Computed values

With MS-B86bl, we obtain for Ca3STe2 (space group P-3m1, No. 164) a mean atomic volume of 30.3 Å^3/atom.
Calculations on Ga2CuTi (space group P4/mmm, No. 123) with r2SCAN-L yield a mean atomic volume of 14.3 Å^3/atom.
Calculations on NbHf3N4 (space group P-6m2, No. 187) with r²SCAN yield a mean atomic volume of 11.4 Å^3/atom.
With GFN1-xTB (tight binding), we obtain for Al2PAs (space group Pmc21) (at 2 GPa) a mean atomic volume of 20.9 Å^3/atom.
With HSE06+D3(BJ), we obtain for BiAs3S2Te4 (space group R3m, No. 160) a mean atomic volume of 24.8 Å^3/atom.
Calculations on Al2GaN3 (space group I4/mmm, No. 139) (-0.8% biaxial strain in the (001) plane) with PET-OMat-S (machine-learned potential) yield a mean atomic volume of 8.8 Å^3/atom.
Calculations on In2ZnZr (space group P4/mmm, No. 123) (at 1.5 GPa) with r²SCAN yield a mean atomic volume of 19.7 Å^3/atom.
Calculations on ZnBe2SSe2 (space group Cmc21, No. 36) with r²SCAN yield a mean atomic volume of 17.9 Å^3/atom.
With HSE06, we obtain for Sc3S4 (space group I4/mmm, No. 139) (-1.6% biaxial strain in the (100) plane) a mean atomic volume of 19.0 Å^3/atom.
With r²SCAN, we obtain for LaYNb2O8 (space group I-4) a mean atomic volume of 13.3 Å^3/atom.
With HISS, we obtain for ZrTe (space group P-6m2) a mean atomic volume of 23.6 Å^3/atom. In experiments on it, the volume is 23.68 Å³/atom (diffraction).
Calculations on Ba2SbBr (space group P4/mmm, No. 123) with SOGGA yield a mean atomic volume of 39.2 Å^3/atom.